Computed values

At the r²SCAN level, Sc6As2PSe3 in C2/m (+1.2% uniaxial strain along [100]) shows a wavenumber of the lowest-lying optical phonon at the Brillouin zone centre (negative if imaginary) of 98.98 cm⁻¹.
According to optB88-vdW, K2B2ZrO6 in R-3m has an atomic volume of 12.8 Å³/atom. In experiments on K2B2ZrO6 (R-3m), the volume is 12.83 Å³/atom (diffraction).
At the MACE-MPA-0 (machine-learned potential) level, TiTaRuAl3 intermetallic in No. 38 shows a B0 of 159 GPa.
At the r²SCAN level, NaLi2BiBr6 (sodium lithium bismuth bromide) in No. 148 (remark: without LO-TO splitting) shows a highest-frequency Γ mode without LO–TO splitting of 251 cm⁻¹.
According to rVV10, ordered Hf0.75Ti0.25Se2 in No. 1 (remark: doubtful: it includes the strain energy of another functional's geometry) has a formation enthalpy of -1.07 eV per atom.
At the HSE level, Ag2In2SeS3 in No. 6 shows a formation energy referenced to the Pmn21 phases of AgInS2 and AgInSe2 of -0.889 meV atom⁻¹.
According to MACE-MPA-0 (machine-learned potential), LiCdAlTe3 (lithium cadmium aluminum telluride) in No. 8 has a B0 of 29 GPa.
According to r²SCAN, Ag2Pb2S3 (silver lead sulfide) in No. 12 has a formation enthalpy of -0.41 eV per atom.